Calculated properties

## Mo5P6 (P-62m, #189)
r2SCAN results
formation energy: -0.53 eV per atom

## V6In5NiO24 (P-1, #2)
r²SCAN+U results
remark: the magnetic order is undecided
magnetic moment: 0.03 μB per atom

## Al4Mg3As6S8Cl2 (P-3m1, #164)
r²SCAN+rVV10 results
shear modulus: 20 GPa
Young's modulus: 50 GPa

## VMg3O4 (Pm-3m, #221)
r²SCAN+U results
density: 4.08 g/cm³

## RuRh3 (Pm-3m)
r2SCAN results
volume: 13.7 Å³ per atom

## Ta2Pb3S4 (R-3m, #166)
r²SCAN+rVV10 results
magnetic moment: 0.00 μB per atom

## Cs2LiGe3As (P213)
evGW0 results
calculated band gap: 2.89 eV

## Nb8O13(OH) (P2/m)
r2SCAN results
formation energy: -2.53 eV per atom

## Rh4Mg8Ca2Na (I4/mmm, #139), (103)-oriented surface
r2SCAN results
surface energy: 0.93 J/m²

## CoAgTe4 (P21/c, #14)
r²SCAN+rVV10 results
volume: 24.3 Å³ per atom

## KCuThS3 (Cmcm)
r2SCAN results
magnetic moment: 0.00 μB per atom

## NiSeO3 (Pnma)
r²SCAN+U results
shear modulus: 65 GPa
Young's modulus: 165 GPa

## Ra2LaSbO6 (Fm-3m), (100) surface
HSE06, with the vacuum from r²SCAN results
ionisation energy by HSE06: 5.42 eV
electron affinity by HSE06: -0.05 eV

## Th2CSe (R-3m, #166)
RPA on RPBE's orbitals, for r²SCAN+rVV10's lowest face results
surface energy by the RPA: 1.32 J/m²

## Co3MnSi6 (Immm, #71)
r2SCAN results
density: 5.73 g/cm³
energy above competing phases: 43 meV/atom
cohesive energy: 4.91 eV/atom
states at Fermi level: 0.36 per eV per atom

## ordered In0.25Al0.75Sb (P-4m2, #115)
r²SCAN+rVV10 results
volume: 30.5 Å³ per atom

## Ruddlesden–Popper Ti2Sr3O7, (001)-oriented surface
HSE06, with the vacuum from r²SCAN results
ionisation energy by HSE06 at the most stable face: 4.64 eV
electron affinity by HSE06: 1.20 eV

## Heusler FeCo2Si
r2SCAN results
bulk modulus: 227 GPa

## Tl4SiCS6 (P-1, #2)
evGW0 from r²SCAN results
least direct gap by evGW0: 2.90 eV

## Pd6YNaB (F-43m, #216)
r2SCAN results
volume: 15.5 Å³ per atom

## NiCoGe (P63/mmc, #194)
r2SCAN results
volume: 11.5 Å³ per atom

## Pt5CoCaSb (P4/mmm, #123)
r2SCAN results
shear modulus: 67 GPa
Young's modulus: 176 GPa

## rock-salt thorium monocarbide
r²SCAN+rVV10 results
formation energy: -0.43 eV per atom
observed: formation enthalpy -123.8 kJ/mol (298 K, standard enthalpy of formation)

## LiYb2YSeS3 (Pnma)
r2SCAN results
bulk modulus: 53 GPa